Computed values

Compound	Space group	Case	Theory	Theoretical band gap [eV]	measured
ordered W₀.₅Mo₀.₅Te₂	Pmn2₁	-	DFT-r2SCAN	0.00	-
ordered Ga₀.₂₅Sc₀.₇₅N	P4̄3m	-	DFT-PBEsol	1.95	-
ordered HgSe₀.₂Te₀.₈	I4/mmm	-	WC	0.00	-
InGa₂AlAs₄	Pm	uniaxial [010] strain of +1.6%	HSE06@PBE	1.20	-
Pb₂ZrTiO₆	P4/mmm	under 12 GPa pressure	DFT-HSE06	2.79	-
Cu2O	Pn-3m	-	PBE0	2.83	band gap 2.2 eV (cuprite)
ordered Ge₂.₅Si₀.₅N₄	I4̄	-	DFT-r2SCAN	2.79	-
Zn5S4Se	Cm	-	HSE06@PBE	2.97	-
ordered Ge₀.₂₅Si₀.₇₅O₂	P3	-	DFT-PBE	4.57	-
Ag2CuSn	P3m1	at 7.5 GPa	WC	0.00	-
KTaO₃	Pm3̄m	+1% (001) biaxial strain	GW (G₀W₀@PBE)	3.07	unstrained KTaO3 (Pm-3m): band gap 3.4 eV
zincblende CdTe	-	-3% (001) biaxial strain	PW91	0.55	unstrained CdTe (zinc blende, F-43m): band gap 1.5 eV
WMoSeTe3	-	sheet	rVV10	1.14	-
GaP	P63/mmc	-	PW91	0.00	GaP (zincblende, F-43m): band gap 2.27 eV (300 K)
Pd₂HgAg	C2/m	+1% (010) biaxial strain	DFT-PBE	0.00	-
rocksalt LaBi	-	-	DFT-HSE06	0.00	band gap 0 eV (NaCl type, a metal, no gap)
Ti₃Pb	P6₃/mmc	+3.6% (0001) biaxial strain	DFT-PBEsol	0.00	-
MnFeCo	I4mm	uniaxial [100] strain of -2%	DFT-PBEsol	0.00	-
BaHgPbSe₃	P6̄	-	PBE+rVV10L	0.83	-
LaH₂F	P4/mmm	-	optB88-vdW	2.13	-
Mg5Co9Sb7	P-6	-	RPBE	0.00	-
NaAgF2	P3m1	-	HSE06@PBE	2.36	-
SrZrO3	Pm-3m	at 5 GPa	GW (G₀W₀@PBE)	5.06	-
beta-InSe	P6₃/mmc	-	HSE06@PBE	0.98	band gap 1.34 eV (as the energy of the lowest free exciton, at 17 K, by optical absorption, on a single crystal)